Simulation summary

face-centered cubic Ta was studied in PET-OMat-S (machine-learned potential), where its volume equals 18.9 Å³ per atom. Measurements on Ta (P-421m) find a volume of 18.34 Å³/atom (diffraction).
O3RuSr (Imma) (+1.5% biaxial strain in the (001) plane) was studied in PBEsol, where its volume equals 12.1 Å³ per atom. As measured, unstrained O3RuSr (Pnma) has a volume of 12.08 Å³/atom (diffraction).
ordered Hf0.5Zr0.5O2 (P-4m2) (+3% biaxial strain in the (100) plane) was studied in PBEsol, where its lowest optical phonon at the zone centre (negative if imaginary) equals -95.96 cm⁻¹, its mean electronic relative permittivity equals 5.306 and its long-wavelength refractive index (mean over directions) equals 2.304.
ordered ZnS0.6Se0.4 (Cm) was studied in r²SCAN, where its mean electron mass equals 0.17 electron masses.
Within PET-OMat-S (machine-learned potential), AlGa2P3 (Cc) is found to have an energy of formation of -0.48 eV per atom.
Within MACE-MPA-0 (machine-learned potential), Hf2SSeSi2 (P4mm) is found to have a bulk modulus of 131 GPa.
CoLa2O6Ru (P21/c) was studied in PBE+U, where its net moment equals 0.10 μB per atom.
Within PBE+U, Na3CrF7 (Cm) is found to have an energy of formation of -2.86 eV per atom.